Task: estimate the AM05 result for monoclinic BiPSe₃ in P2₁/m, no. 11 (remark: doubtful: the gap is so narrow that the bands may be crossed or inverted).
Answer: calculated min. direct gap 0.526 eV

Task: estimate the HSE result for tetragonal Ir₅GaAl₄ in P4/mmm, no. 123 (+1.5% shear strain between [110] and [001]).
Answer: density of states within about 0.2 eV of the Fermi energy 0.170 states/eV per atom, strain energy 1.256 meV per atom and shear stress τ 2.001 GPa

Task: estimate the LDA (VWN) result for tetragonal dinickel boride in I4/mcm, no. 140 (+1% uniaxial strain along [001], other dimensions held).
Answer: density of states within about 0.2 eV of the Fermi energy 0.607 states/eV per atom

Task: estimate the GGA-PBEsol result for tetragonal Li₂TlGaSe₄ in I-42m, no. 121 (+3% shear strain between [001] and [110]).
Answer: reciprocal of the direction-averaged inverse hole effective mass 0.318 m0, strain energy 1.048 meV per atom and shear stress τ 0.450 GPa

Q: What does SevenNet-l3i5 (machine-learned potential) give for orthorhombic TaRuCu₂ in Pmmn, no. 59?
A: The volume is 13.9 Å³/atom.

Task: estimate the PET-MAD-S 1.6 (machine-learned potential) result for cubic VRh₃ in Pm-3m, no. 221 (-0.8% biaxial strain in the (001) plane).
Answer: volume 13.3 Å³/atom
In experiments on unstrained VRh3 (Pm-3m), the volume is 13.55 Å³/atom (diffraction).

Q: What does SevenNet-l3i5 (machine-learned potential) give for TaNi7 in P-6m2?
A: The volume is 11.5 Å³/atom.

Q: What does r2SCAN+rVV10 give for hexagonal NbMoSeTe₃ in P-6m2, no. 187 (-2.25% uniaxial strain along [1-100])?
A: The lattice constant a is 3.506 Å, the c-axis length is 27.65 Å, the theoretical density is 7.237 g/cm3, the ⟨dNN⟩ is 2.697 Å, the smallest first-neighbour distance of niobium is 2.605 Å and the longest Nb bond length in the first coordination shell is 2.783 Å.

Q: What does PET-OMAD-S (machine-learned potential) give for orthorhombic W₁₁Ru in Immm, no. 71?
A: The ΔEf is 0.05 eV/atom.

Task: estimate the GGA-PBEsol result for hexagonal Ti₂PtAl₃ in P6₃/mmc, no. 194 (+3% biaxial strain in the (0001) plane).
Answer: density of states within about 0.4 eV of the Fermi energy 0.912 states/eV per atom, spin polarization near the Fermi level -9.44 %, maximum local spin moment 0.430 Bohr magnetons, strain energy 20.29 meV per atom and mean in-plane stress σ∥ (positive = tensile) 6.551 GPa

Q: What does r2SCAN+rVV10 give for GeSn3S7Te in P3m1?
A: The volume is 23.2 Å³/atom.

Q: What does HSE give for hexagonal La₅ZnPb₃ in P6₃/mcm, no. 193?
A: The calculated electronic band gap is 0.00 eV.

Q: What does DFT-LDA give for hexagonal InCuGa₂O₄ in P-6m2, no. 187?
A: The volume is 11.6 Å³/atom.

Q: What does rVV10 give for monoclinic C₁₄H₈S₂ in P2₁/c, no. 14?
A: The calculated electronic band gap is 2.50 eV.
As measured, C14H8S2 (P21/c) has an optical gap of 3.25 eV (powder, absorption edge in diffuse reflectance).

Task: estimate the r²SCAN result for HfFeH in Pmma.
Answer: density of states within about 0.2 eV of the Fermi energy 0.299 states/eV per atom, spin polarization near the Fermi level 48.86 %, maximum local spin moment 1.401 Bohr magnetons and mL (most magnetic element) 0.039 Bohr magnetons

Task: estimate the HSE result for hexagonal K₂CeF₆ in P-62m, no. 189.
Answer: calculated electronic band gap 4.44 eV

Task: estimate the HSE result for monoclinic lanthanum vanadite in C2/m, no. 12.
Answer: calculated min. direct gap 2.568 eV and maximum local spin moment 1.586 Bohr magnetons
Experiment gives LaVO3 (distorted perovskite) an ordered moment of 1.3 μB (for V, 4.2 K, neutron diffraction).

Task: estimate the PET-OMat-S (machine-learned potential) result for orthorhombic In₂BiSe in Imma, no. 74.
Answer: volume 29.0 Å³/atom

Task: estimate the vdW-DF-C09 result for trigonal Hf₂SnS₄Te₂ in P3m1, no. 156.
Answer: calculated electronic band gap 0.00 eV

Task: estimate the r²SCAN result for tetragonal Ba₂SrAlO in P4/mmm, no. 123 (on the lattice of Ba2SrInO).
Answer: density of states within about 0.2 eV of the Fermi energy 0.722 states/eV per atom, Hill shear modulus 20.70 GPa, modulus of elasticity (Hill average) 51.51 GPa, elastic tensor component C11 55.50 GPa, elastic tensor component C12 13.50 GPa and elastic tensor component C13 27.14 GPa

Q: What does HSE give for orthorhombic Ni₅B₂ in Cmmm, no. 65?
A: The net magnetization is 0.32 Bohr magnetons per atom.

Task: estimate the r²SCAN result for triclinic Cs₂AlInC₄O₁₂ in P-1, no. 2.
Answer: calculated electronic band gap 4.47 eV

Task: estimate the r²SCAN result for orthorhombic CsTlAg₂Br₄ in I222, no. 23.
Answer: B0 11 GPa

Task: estimate the optB88-vdW result for triclinic Y₃CuSe₆ in P-1, no. 2.
Answer: calculated electronic band gap 0.00 eV